Calculated properties

According to DFT (r2SCAN), Ta4CrFe3 (P4/mmm, no. 123) (remark: doubtful) has an average volume per atom of 14.5 A^3/atom.
At the hybrid DFT (HSE06) level, AgGaSe2 (P42/m) shows an average volume per atom of 34.5 A^3/atom. In the lab, AgGaSe2 (I-42d) shows a volume of 24.42 Å³/atom (diffraction).
According to mBEEF, HfTaAl (P6_3/mmc, no. 194) has an average volume per atom of 17.7 A^3/atom.
At the DFT (PBEsol) level, Pt3Al (Pm-3m, no. 221) shows an average volume per atom of 14.5 A^3/atom.
At the DFT (PBEsol) level, AgZnGa2 (Cmcm, no. 63) shows an average volume per atom of 17.3 A^3/atom.
According to rev-vdW-DF2, InAlSb2 (R3m, no. 160) ((0001) in-plane biaxial strain of -2%) has an average volume per atom of 32.3 A^3/atom.
According to HSE06+D3(BJ), C10H8Br2Cl2Bi2Pt (P-1) has an average volume per atom of 14.7 A^3/atom.
According to r2SCAN+rVV10, Sc4GeAsTe2 (P2/m, no. 10) has an average volume per atom of 22.9 A^3/atom.
At the DFT (r2SCAN) level, Cu2CdIn2Se5 (Cm, no. 8) ((001) in-plane biaxial strain of +0.8%) shows an average volume per atom of 25.5 A^3/atom.
According to DFT (r2SCAN), MgCdGe2As4 (P1, no. 1) has an average volume per atom of 24.9 A^3/atom.
According to DFT (PBEsol), Co3Pt2PdNi2 (Pmmm, no. 47) (uniaxial strain ∥ [001]: +1.2%) has an average volume per atom of 12.3 A^3/atom.
At the CHGNet 0.3.0 (machine-learned potential) level, Ag2Li2MoO4 (C2/m, no. 12) (remark: doubtful: it relaxed to a cell whose proportions differ from the given one's by over 8%) shows an average volume per atom of 13.8 A^3/atom.
According to r2SCAN+D3(BJ), VSn3S8 (P3m1, no. 156) has an average volume per atom of 21.7 A^3/atom.
According to BEEF-vdW, YIr2In (P6_3/mmc, no. 194) has an average volume per atom of 20.3 A^3/atom.
At the MACE-MPA-0 (machine-learned potential) level, TiVMo2N2 (Amm2) shows an average volume per atom of 11.9 A^3/atom.
At the DFT (r2SCAN) level, Ta2NbSiC4 (P3m1, no. 156) shows an average volume per atom of 13.2 A^3/atom.